compound & space group & system & observed & theory & remark & result \\
\hline
TiO$_{2}$ & Pnma, #62 & (0 0 1) surface plane, t$_{film}$ = 9.0 Å & TiO2 (rutile, P42/mnm): mean surface energy 2.2 J/m² (surface enthalpy) & Buckingham (force field) & - & surface energy γ 0.73 J m⁻² \\
γ-CuTi-type AgZr & - & (1 0 0) surface plane, t$_{film}$ = 5.2 Å & - & GGA-PBEsol & - & calculated VBM–CBM gap 0.00 eV \\
GaAlS3 & C2/m & (100) surface, 7.6 Å film & - & HSE06@PBE & - & E$_{vac}$ − E$_{VBM}$ 6.89 eV \\
Ti$_{2}$Zr$_{3}$N$_{5}$ & C2/m, #12 & - & - & GGA-PBEsol & - & near-Fermi-level density of states (DOS, window half-width ≈ 0.2 eV) 0.400 states/eV per atom \\
MoTaS$_{2}$Se$_{2}$ & P3m1, #156 & - & - & r²SCAN & - & near-Fermi-level density of states (DOS, window half-width ≈ 0.4 eV) 0.338 states/eV per atom \\
LaSi2NbO8 & I-4m2 & (100) surface, 10.3 Å film & - & GGA-PBEsol & - & avg. NN distance r$_{NN}$ 1.729 Å; vertical distance between the film's topmost and bottommost nuclei 9.224 Å; minimum nearest-neighbour distance 1.589 Å \\
Se & P3$_{1}$21, #152 & $\mathrm{v_{Se}}^{0}$, 27-atom supercell at -0.8% equibiaxial strain parallel to (0001), pure elements as reservoirs & - & SevenNet-l3i5+D3(BJ) (machine-learned potential) & - & defect formation energy 0.85 eV \\
WMoN2 & Pmm2 & (110) surface, 9.1 Å film & - & r²SCAN & - & work function φ 3.82 eV \\
NbTaPdS$_{6}$ & - & 2D sheet & - & GGA-PBE & - & a-axis length 3.282 Å; unit cell dimension b 18.28 Å; separation of the outermost nuclei along the surface normal 3.653 Å \\
sphalerite-type CdTe & - & (1 1 0) surface plane, t$_{film}$ = 4.6 Å & ionisation energy 5.78 eV ((110) face) & vdW-DF & - & E$_{vac}$ − E$_{VBM}$ 5.30 eV \\
Al2CS & P3m1 & (11-20) surface, 8.6 Å film & - & HSE06@PBE & - & calculated VBM–CBM gap 2.20 eV \\
HfN & F-43m, #216 & $\mathrm{O_{N}}$, 1 out of 16 & - & GGA-PBEsol & - & substitution energy E$_{sub}$ -1.31 eV \\
NbTa$_{2}$Ge$_{6}$ & C222, #21 & (0 0 1) surface plane, t$_{film}$ = 13.6 Å & - & SevenNet-0 (machine-learned potential) & - & surface energy γ 1.11 J m⁻² \\
NbTaTiC$_{3}$ & I4mm, #107 & $\mathrm{v_{Ti}}^{0}$, 30-atom host supercell, chemical potentials taken from the elemental phases & - & PET-OMAD-S (machine-learned potential) & - & defect formation energy 6.23 eV \\
B1 AlN & - & (1 1 0) surface plane, t$_{film}$ = 12.9 Å & - & PBE+D4 & doubtful: it includes the strain energy of another functional's geometry & surface energy γ 3.78 J m⁻² \\
TiSi & - & (010) film, about 9 Å thick, with C for the outermost Si & - & r²SCAN & - & near-Fermi-level density of states (DOS, window half-width ≈ 0.2 eV) 0.369 states/eV per atom \\